Computed values

| crystal | symmetry | case | experiment | method | remark | result |
|---|---|---|---|---|---|---|
| BiGaTeO6 | No. 149 | - | - | Boltzmann equation in r²SCAN | - | share of the lattice thermal conductivity that is tunnelling between modes at 300 K by the Boltzmann equation in r2SCAN 4.51 %; ratio of the best direction's lattice thermal conductivity to the worst's at 300 K by the Boltzmann equation in r2SCAN 1.26; lattice thermal conductivity in its worst direction at 300 K by the Boltzmann equation in r2SCAN 4.69 W/(m K); mean width of the phonons, as a share of their frequency, at 300 K by the Boltzmann equation in r2SCAN 1.65 %; mean lattice thermal conductivity in r2SCAN at 300 K 5.5 W/(m K) |
| NiPdTe | No. 129 | - | - | DFT (r2SCAN) | - | net magnetic moment 0.00 μB per atom |
| Sr4MnTi3O12 | No. 229 | - | - | r²SCAN+U | - | formation energy -3.23 eV per atom |
| Y5SiS4 | I4/m | - | - | linear response in r²SCAN | - | electron-phonon coupling λ 0.35 |
| Cd2Sn2Bi3P | No. 5 | - | - | Boltzmann equation in r²SCAN+rVV10 | - | share of the lattice thermal conductivity that is tunnelling between modes at 300 K by the Boltzmann equation in r2SCAN 6.58 %; mean width of the phonons, as a share of their frequency, in r2SCAN with dispersion forces at 300 K 3.2 % |
| NbWSe4 | No. 187 | - | - | DFT (r2SCAN) | - | width of the clear window above the lowest plasmon 0.03 eV; width of the hyperbolic range of photon energy 0.23 eV; chroma C* 8; lightness L* 66; redness a* -1; yellowness b* -8 |
| CaAl2Ge2O8 | No. 147 | - | - | DFT (r2SCAN) | - | formation energy -2.66 eV per atom |
| Sr2V3O9 | Cc | - | - | HSE06, on the structure from r²SCAN+U, of the electrons alone, at long wavelengths | - | refractive index in HSE06 1.964; birefringence in HSE06 0.043 |
| Sr2CaWO6 | No. 59 | - | Sr2CaWO6 (P21/c): volume = 13.84 Å³/atom (293 K, diffraction) | r²SCANh | - | volume 14.2 Å³ per atom |
| double perovskite Ba2MgTeO6 | - | - | - | HSE06, with r²SCAN's spin-orbit correction | - | calculated band gap in the photodiode 4.11 eV |
| Zn2HfO4 | No. 12 | - | - | hybrid DFT (HSE06) | - | formation energy -2.38 eV per atom |
| K4ZnAs2 | No. 166 | temperature: 300, mass of: Zn, mass: 200.6 | - | Boltzmann equation in r²SCAN+rVV10, with Zn's mass set to 200.6 | - | mean lattice thermal conductivity at 300 K by the Boltzmann equation in r2SCAN, with one element's mass changed 1.26 W/(m K); lattice thermal conductivity in its best direction at 300 K by the Boltzmann equation in r2SCAN, with one element's mass changed 1.32 W/(m K); lattice thermal conductivity in its worst direction at 300 K by the Boltzmann equation in r2SCAN, with one element's mass changed 1.23 W/(m K); ratio of the best direction's lattice thermal conductivity to the worst's at 300 K by the Boltzmann equation in r2SCAN, with one element's mass changed 1.07; mean lattice thermal conductivity with one isotope of each element at 300 K by the Boltzmann equation in r2SCAN, with one element's mass changed 1.27 W/(m K); mean width of the phonons, as a share of their frequency, at 300 K by the Boltzmann equation in r2SCAN, with one element's mass changed 3.68 % |
| CsCl-type ScRu | - | - | - | DFT (r2SCAN) | - | net magnetic moment 0.00 μB per atom |
| HfCrSi | No. 62 | wavelength: 555, thickness: 200 | - | PBEsol, for the best-conducting or the mean polarisation | above a zero of ε1 at 0.92 eV that is too damped to count | energy of the lowest plasmon for the best-conducting or the mean polarisation 19.02 eV |
| Y2FeC2 | Pnma | - | - | DFT (r2SCAN) | - | density 5.53 g/cm³; energy above competing phases 81 meV/atom; cohesive energy 5.92 eV/atom; states at Fermi level 0.30 per eV per atom |
| Sc5GeTe4 | No. 166 | spin-orbit: if heavy | - | Ziman's formula (on r²SCAN's electron-phonon coupling, with PBEsol's spin-orbit correction) | - | rise of the phonon-limited resistivity with temperature at 300 K in r2SCAN, with any correction for spin-orbit coupling 0.361 % per K |